| crystal | space group | case | theory | remark | result | expt. |
|---|---|---|---|---|---|---|
| BaZnBO<sub>3</sub>F | No. 174 | - | r2SCAN | - | calculated energy gap 4.25 eV | optical gap = 5.56 eV (UV cut-off) |
| NGO (NdGaO<sub>3</sub>) | No. 185 | - | r2SCAN | 4f moments left out | magnetization M 0.00 μB per atom | - |
| Bi<sub>3</sub>Tl<sub>3</sub>Ho<sub>10</sub> | No. 189 | - | r2SCAN+rVV10, from the optical spectrum | - | intraband plasma energy ħω_p 1.48 eV | - |
| InZn<sub>2</sub>AgTe<sub>4</sub> | No. 82 | temperature: 300 | r2SCAN+rVV10 | - | max. principal κ<sub>L</sub> (300 K, BTE, r2SCAN) 3.89 W/m·K; r2SCAN-BTE orientationally averaged lattice thermal conductivity at 300 K in the isotopically pure limit 3.79 W/m·K; relative weight of four-phonon processes in the scattering of heat-conducting phonons at 300 K (r2SCAN Boltzmann transport) 21.8 %; phonon mean free path at which the normalized cumulative κ<sub>L</sub> reaches 0.5 (BTE with r2SCAN, T = 300 K) 138.6 nm; BTE-calculated LTC along the a axis at 300 K using r2SCAN 3.89 W/m·K; lattice contribution to the thermal conductivity along b at 300 K (Boltzmann transport, r2SCAN meta-GGA) 3.89 W/m·K | - |